r2SCAN+U+rVV10 gives MnSnF₆ (R3̄) a volume per atom of 13.6 A^3/atom. Experiment gives it a volume of 14.93 Å³/atom (diffraction).